DFT results

| crystal | symmetry | case | functional | remark | result | experiment |
|---|---|---|---|---|---|---|
| anti-Ruddlesden–Popper Ca4As2O | I4/mmm, #139 | - | r2SCAN | - | elastic shear modulus 46 GPa; elastic modulus 111 GPa | - |
| cubic cadmium scandium sulfide CdSc2S4 | Fd-3m, #227 | - | r²SCANh | - | formation enthalpy -1.9 eV atom⁻¹ | - |
| monoclinic strontium erbium fluoride SrErF5 | P21/c, #14 | - | r²SCAN+rVV10 | - | formation enthalpy -4.4 eV atom⁻¹ | - |
| scheelite SrWO4 | I41/a, #88 | - | a search for surface states (r²SCAN) | - | semilocal-DFT surface bandgap 4.90 eV | - |
| (1 2 0) orthorhombic thallium magnesium chloride TlMgCl3 surface | Pnma, #62 | - | r²SCAN+rVV10 | - | γ_surf 0.4 J/m^2 | - |
| (0 1 0) orthorhombic barium dysprosium copper telluride BaDyCuTe3 surface | Cmcm, #63 | - | r²SCAN+rVV10 | - | γ_surf 0.6 J/m^2 | - |
| (0 0 1) tetragonal Ta-Pd-Sn compound TaPd12Sn3 surface | P4/mmm, #123 | - | RPBE | - | γ_surf 1.1 J/m^2 | - |
| orthorhombic Cs2TeSe2 | Cmc21, #36 | neutral Te vacancy defect (v_Te), μ_Te at the Te-rich limit | r²SCAN+rVV10 | - | formation enthalpy 1.1 eV | - |
| α-Al2O3 | R-3c, #167 | - | r2SCAN | - | self-trapping energy for holes 0.805 eV; ε_STH − ε_VBM 2.33 eV | - |
| (2 1 1) tetragonal titanium tantalum silicide Ti2TaSi2 surface | P4/mbm, #127 | - | r2SCAN | on (211), next to Ta and Ti | adsorption energy ΔE_ads of H2O dissociated into neighboring fragments, calculated with r2SCAN -3.13 eV | - |
| monoclinic lithium tin fluoride LiSnF5 | C2/c, #15 | - | r2SCAN | - | ρ 3.68 g/cm^3; E_compound − E_competing phases 8 meV/atom; cohesive energy 4.17 eV atom⁻¹ | - |
| tetragonal NiSb2O6 | P42/mnm, #136 | - | r²SCAN+U+rVV10 | - | elastic shear modulus 102 GPa; elastic modulus 263 GPa | - |
| cubic lutetium magnesium sulfide Lu2MgS4 | Fd-3m, #227 | - | r2SCAN | - | average volume per atom 23 Å3/atom | volume 23.44 Å³/atom (diffraction) |
| tetragonal magnesium zinc telluride MgZn3Te4 | I-42m, #121 | - | a fit to the RPA's screening (on r²SCAN's bands) | - | range-separation parameter 1.14 Å⁻¹ | - |
| BiSc4Te3 | I4/mmm | - | r²SCAN+rVV10 | - | ρ 6.27 g/cm^3; E_compound − E_competing phases 56 meV/atom; cohesive energy 4.55 eV atom⁻¹; density of states at the Fermi level 0.62 per eV per atom | - |
| (0001) trigonal lanthanum aluminum germanide LaAl2Ge2 surface | P-3m1, #164 | - | r²SCAN+rVV10 | - | γ_surf 1.0 J/m^2 | - |
| (0 0 1) monoclinic lead molybdenum oxide PbMoO2 surface | C2/m, #12 | - | r2SCAN | - | γ_surf 0.4 J/m^2 | - |
| CuCd2GaS4 | I-4 | elements: metals | r2SCAN | - | lowest E_f (antisite pair) 0.32 eV | - |
| rhombohedral ZnSn(BO3)2 | R-3, #148 | - | r2SCAN | - | average volume per atom 10 Å3/atom | - |
| rhombohedral As2Te2S | R-3m, #166 | interstitial F atom (F_i) | r²SCAN+rVV10, against HSE06's band edges | relaxed again to a volume 8% larger than its try's | depth of the donor charge transition level from the CBM 0.60 eV; acceptor level position above E_v 0.41 eV; ionization energy of the deepest defect level, measured from the nearer band edge 0.41 eV | - |
| (20-25) rhombohedral magnesium nickel silicide Mg2Ni3Si surface | R-3m, #166 | NM calculation | r²SCAN+rVV10 | - | work function φ 4.0 eV | - |
| pyrite IrO2 | - | - | r2SCAN | - | minimum directional plasma frequency 3.12 eV; maximum directional plasma frequency ω_p,max 3.12 eV; unscreened plasma frequency along a 3.12 eV; ω_p,b 3.12 eV; c-axis plasma frequency 3.12 eV; Fermi velocity (RMS average) 2.77 10⁵ m/s | - |
| (1 0 -1) monoclinic GaPSe2S2 surface | C2, #5 | - | HSE06, as a correction to r²SCAN+rVV10 | - | IP (HSE06, most stable facet) 6.60 eV; EA (HSE06) 4.08 eV | - |
| (0 0 1) tetragonal mercury cadmium telluride HgCdTe2 surface | P-4m2, #115 | - | r2SCAN | - | γ_surf 0.1 J/m^2 | - |